When full-Heusler SnMnCo<sub>2</sub> is calculated with r2SCAN, the largest atomic magnetic moment is 3.40 Bohr magnetons, the magnetisation μ<sub>0M</sub> is 1.15 T, the magnitude of the spin polarisation of the Fermi-level density of states is 29 % and the E(lowest non-FM order) − E(FM) is 102.7 meV per magnetic atom. Measurements on it find an ordered moment of 3.6 μB (L2_1, for Mn). Measurements on SnMnCo2 (Fm-3m) find a saturation magnetisation of 0.993 T (298 K, effective magnetisation, includes small anisotropy contribution; 100 nm film, ferromagnetic resonance). We ran r2SCAN on EuHfZr2N4 (R-3m) and found that its largest atomic magnetic moment is 6.53 Bohr magnetons, its magnetisation μ<sub>0M</sub> is 0.00 T, its magnitude of the spin polarisation of the Fermi-level density of states is 0.0 % and its E(lowest non-FM order) − E(FM) is -15 meV per magnetic atom. When tetragonal FeMnAs is calculated with r2SCAN, the largest atomic magnetic moment is 3.95 Bohr magnetons, the magnetisation μ<sub>0M</sub> is 0.00 T and the magnitude of the spin polarisation of the Fermi-level density of states is 0.0 %. As measured, FeMnAs (P4/nmm) has an ordered moment of 3.6 μB (Cu2Sb type, for Mn, M(II) site, mainly Mn). We ran r2SCAN+U on Co<sub>2</sub>Rb<sub>2</sub>O<sub>5</sub> (Cccm) and found that its largest atomic magnetic moment is 2.79 Bohr magnetons, its magnetisation μ<sub>0M</sub> is 0.00 T and its E(lowest non-FM order) − E(FM) is -496 meV per magnetic atom. When VMn<sub>2</sub>O<sub>4</sub> (P-1) is calculated with r2SCAN, the largest atomic magnetic moment is 3.91 Bohr magnetons, the magnetisation μ<sub>0M</sub> is 0.46 T and the E(lowest non-FM order) − E(FM) is -45.4 meV per magnetic atom. When Fe2O3 (C2) is calculated with r2SCAN+U, the largest atomic magnetic moment is 3.91 Bohr magnetons and the magnetisation μ<sub>0M</sub> is 0.53 T. As measured, Fe2O3 (α, corundum, R-3c) has an ordered moment of 5 μB (for Fe, approximate, neutron diffraction). As measured, Fe2O3 (γ, maghemite, spinel, Fd-3m) has a saturation magnetisation of 0.503 T (298 K, approximate, bulk value). When ThCo3 (R-3m) is calculated with r2SCAN (remark: the magnetic order is undecided), the largest atomic magnetic moment is 1.50 Bohr magnetons, the magnetisation μ<sub>0M</sub> is 0.63 T, the magnitude of the spin polarisation of the Fermi-level density of states is 44 % and the E(lowest non-FM order) − E(FM) is 0.0 meV per magnetic atom. When MnCu (P4/mmm) is calculated with r2SCAN, the largest atomic magnetic moment is 3.81 Bohr magnetons, the magnetisation μ<sub>0M</sub> is 0.00 T, the magnitude of the spin polarisation of the Fermi-level density of states is 0.0 % and the E(lowest non-FM order) − E(FM) is -90.5 meV per magnetic atom. We ran r2SCAN+U on MoScF<sub>6</sub> (Fm-3m) and found that its largest atomic magnetic moment is 1.75 Bohr magnetons, its magnetisation μ<sub>0M</sub> is 0.00 T and its E(lowest non-FM order) − E(FM) is -2 meV per magnetic atom. We ran PBE on FeMoSi (Cmcm) and found that its largest atomic magnetic moment is 1.20 Bohr magnetons, its magnetisation μ<sub>0M</sub> is 0.38 T, its magnitude of the spin polarisation of the Fermi-level density of states is 30 % and its E(lowest non-FM order) − E(FM) is 3 meV per magnetic atom. When V<sub>2</sub>FeO<sub>6</sub> (C2/c) is calculated with r2SCAN+U, the largest atomic magnetic moment is 3.44 Bohr magnetons, the magnetisation μ<sub>0M</sub> is 0.00 T and the E(lowest non-FM order) − E(FM) is -1 meV per magnetic atom. We ran r2SCAN on MnPdZnAl (F-43m) and found that its largest atomic magnetic moment is 3.86 Bohr magnetons, its magnetisation μ<sub>0M</sub> is 0.79 T, its magnitude of the spin polarisation of the Fermi-level density of states is 15 % and its E(lowest non-FM order) − E(FM) is 60.6 meV per magnetic atom. We ran r2SCAN+rVV10 on Mo<sub>2</sub>Rb<sub>3</sub>Cl<sub>9</sub> (P6<sub>3</sub>/mmc) and found that its largest atomic magnetic moment is 1.65 Bohr magnetons and its magnetisation μ<sub>0M</sub> is 0.00 T. We ran r2SCAN on Au<sub>2</sub>NiMn<sub>2</sub> (I4/mmm) and found that its largest atomic magnetic moment is 3.97 Bohr magnetons, its magnetisation μ<sub>0M</sub> is 0.00 T, its magnitude of the spin polarisation of the Fermi-level density of states is 0.0 % and its E(lowest non-FM order) − E(FM) is -5 meV per magnetic atom. When FeMnLaBaO<sub>6</sub> (P4/nmm) is calculated with r2SCAN, the largest atomic magnetic moment is 3.76 Bohr magnetons, the magnetisation μ<sub>0M</sub> is 0.00 T and the E(lowest non-FM order) − E(FM) is -12 meV per magnetic atom. We ran r2SCAN on VTiSe<sub>4</sub> (P2/m) (remark: the magnetic order is undecided) and found that its largest atomic magnetic moment is 1.33 Bohr magnetons, its magnetisation μ<sub>0M</sub> is 0.11 T, its magnitude of the spin polarisation of the Fermi-level density of states is 62 % and its E(lowest non-FM order) − E(FM) is 3 meV per magnetic atom. When FeAgK<sub>2</sub>F<sub>6</sub> (Fm-3m) is calculated with r2SCAN, the largest atomic magnetic moment is 3.98 Bohr magnetons, the magnetisation μ<sub>0M</sub> is 0.00 T and the E(lowest non-FM order) − E(FM) is -10.5 meV per magnetic atom. When FeMnCl<sub>4</sub> (P2<sub>1</sub>2<sub>1</sub>2) is calculated with r2SCAN, the largest atomic magnetic moment is 4.40 Bohr magnetons, the magnetisation μ<sub>0M</sub> is 0.00 T and the E(lowest non-FM order) − E(FM) is -56 meV per magnetic atom. When orthorhombic chromium vanadate (Cmcm) is calculated with r2SCAN+rVV10, the largest atomic magnetic moment is 2.33 Bohr magnetons, the magnetisation μ<sub>0M</sub> is 0.00 T and the E(lowest non-FM order) − E(FM) is -19 meV per magnetic atom. As measured, CrVO4 (Cmcm) has an ordered moment of 2.1 μB (powder, for Cr, 4.2 K, low-resolution neutron diffraction). We ran r2SCAN+U on iron oxyhydroxide (Pm) (remark: the magnetic order is undecided) and found that its largest atomic magnetic moment is 3.92 Bohr magnetons, its magnetisation μ<sub>0M</sub> is 0.00 T and its E(lowest non-FM order) − E(FM) is -158 meV per magnetic atom. As measured, FeO(OH) (α (goethite), Pnma) has an ordered moment of 4 μB (for Fe). As measured, FeO(OH) (goethite, Pnma) has a saturation magnetisation of 0.0025 T (weak moment from uncompensated spins at vacancies). We ran r2SCAN on RuNbTi<sub>2</sub> (Fm-3m) (remark: the magnetic order is undecided) and found that its largest atomic magnetic moment is 0.28 Bohr magnetons, its magnetisation μ<sub>0M</sub> is 0.11 T, its magnitude of the spin polarisation of the Fermi-level density of states is 19 % and its E(lowest non-FM order) − E(FM) is 1.9 meV per magnetic atom. When CrK<sub>2</sub>Se<sub>2</sub> (Cmcm) is calculated with PBE, the largest atomic magnetic moment is 3.24 Bohr magnetons, the magnetisation μ<sub>0M</sub> is 0.00 T and the E(lowest non-FM order) − E(FM) is -143 meV per magnetic atom. We ran r2SCAN on Ca<sub>3</sub>FeS<sub>4</sub>O<sub>16</sub> (Pmm2) (remark: the magnetic order is undecided) and found that its largest atomic magnetic moment is 3.59 Bohr magnetons and its magnetisation μ<sub>0M</sub> is 0.16 T. We ran r2SCAN+U on V<sub>4</sub>NaO<sub>8</sub> (Cm) and found that its largest atomic magnetic moment is 1.31 Bohr magnetons, its magnetisation μ<sub>0M</sub> is 0.41 T and its E(lowest non-FM order) − E(FM) is 3 meV per magnetic atom.